Computed values

LaSc₂Ga₂ (space group I4/mmm, tetragonal) was studied in HSE, where its elastic constant C33 equals 143.9 GPa, its elastic constant C44 equals 50.02 GPa, its Poisson's ratio (Hill average) equals 0.247, its longitudinal speed of sound in a polycrystal equals 4.887 km/s, its transverse speed of sound in a polycrystal equals 2.833 km/s and its elastic Debye temperature equals 323.0 K.
Sc₂SbP (space group P6₃/mmc, hexagonal) was studied in rSCAN, where its volume equals 22.0 Å³/atom.
Within r2SCAN+rVV10, GeBi₂Te₄ (space group R-3m, rhombohedral) (-0.75% uniaxial deformation along [1-100]) is found to have a lowest optical phonon at the zone centre (negative if imaginary) of 29.71 cm⁻¹.
Within r²SCAN, MgFeF₆ (space group R-3, rhombohedral) (ε_biax = +2.4% in the (0001) plane) (remark: doubtful: two programs disagree under PBEsol) is found to have a volume of 12.5 Å³/atom.
Within LDA, B20 CoGe (space group P213) is found to have a lowest optical phonon at the zone centre (negative if imaginary) of 148.9 cm⁻¹.
Within LDA (VWN), TaTi₂N₃ (space group R32, rhombohedral) is found to have a density of states within about 0.2 eV of the Fermi level of 0.761 states/eV per atom.
Sr₂STe (space group R-3m, rhombohedral) was studied in HSE, where its volume equals 32.2 Å³/atom.
Within MACE-MPA-0 (machine-learned potential), WSb2 (space group I4/mcm) is found to have a volume of 21.2 Å³/atom.
Within GGA-PBEsol, PdCu₂ (space group C2/m, monoclinic) (remark: without LO-TO splitting) is found to have a highest zone-center phonon of 251 cm-1.
TiHf₂S₄Se₂ (space group P-3m1, trigonal) was studied in HSE, where its calculated smallest direct gap equals 0.720 eV and its hole mass (harmonic mean over directions) equals 0.320 m_e.
Within GGA-PBEsol, Ag₂Cu₅Al (space group I4/mmm, tetragonal) is found to have a formation energy of -0.01 eV/atom.
MgZn₃Te₄ (space group P3m1, trigonal) was studied in HSE, where its calculated band gap equals 2.23 eV. Experimentally, MgZn3Te4 (alloy, F-43m) has a band gap of 2.4 eV (UV-vis-NIR transmittance).